Simulation summary

* RaSrSTe (No. 160): PET-MAD-S 1.6+D3(BJ) (machine-learned potential) shear modulus (Hill average) 18.65 GPa, Young's modulus (Hill average) 48.52 GPa, elastic constant C11 62.68 GPa, elastic constant C12 25.97 GPa, elastic constant C13 32.75 GPa, elastic constant C33 56.38 GPa
* Y₃GaO₆ (No. 36), -1% biaxial strain in the (001) plane: PET-MAD-S 1.6 (machine-learned potential) energy relative to the unstrained cell 2.322 meV/atom, mean in-plane stress, positive in tension -2.861 GPa
* CoNi₅ (No. 123), +1% biaxial strain in the (001) plane: r2SCAN density of states within about 0.2 eV of the Fermi level 1.103 states/eV per atom, spin polarisation near the Fermi level -76.55 %, largest spin moment on one atom 1.950 μB, energy relative to the unstrained cell 1.773 meV/atom, mean in-plane stress, positive in tension 2.831 GPa
* CdAl₂GeO₆ (No. 164): MACE-MPA-0+D3(BJ) (machine-learned potential) formation energy -2.23 eV per atom
* D022 TaAl₃ (No. 139): PBEsol volume 15.6 Å³ per atom [measured: volume 15.75 Å³/atom (293 K, diffraction)]
* CaTl₂As₂ (No. 194): PBEsol bulk modulus 43 GPa
* orthorhombic Cu₃Ge, +2% uniaxial strain along [100]: PBEsol density of states within about 0.2 eV of the Fermi level 0.269 states/eV per atom, energy relative to the unstrained cell 2.115 meV/atom, uniaxial stress, positive in tension 2.777 GPa
* Nb₂PtLi₃ (No. 25), on the lattice of Nb2PtPd3: SCAN density of states within about 0.2 eV of the Fermi level 0.604 states/eV per atom
* BaC₂ (No. 12), on the lattice of CaC2: HSE06 theoretical band gap 2.36 eV
* C₁₆H₄Br₄N₄ (No. 2), +3.6% biaxial strain in the (100) plane: HSE06+D3 theoretical band gap 2.38 eV
* Ti₃NbAl₂ (No. 123): r2SCAN density of states within about 0.2 eV of the Fermi level 0.754 states/eV per atom
* MoSe2 (P-6m2), at 1 GPa: r2SCAN+D3(BJ) onset of strong absorption (10 per μm) 1.773 eV, reflectance at 589 nm 41.00 %, refractive index at 589 nm 4.466, extinction coefficient at 589 nm 0.634, refractive index at 193 nm 1.472, extinction coefficient at 193 nm 2.426 [measured: MoSe2 (2H, P63/mmc) at ambient pressure: refractive index 4.93 (at 590 nm, Kramers-Kronig reflectivity)]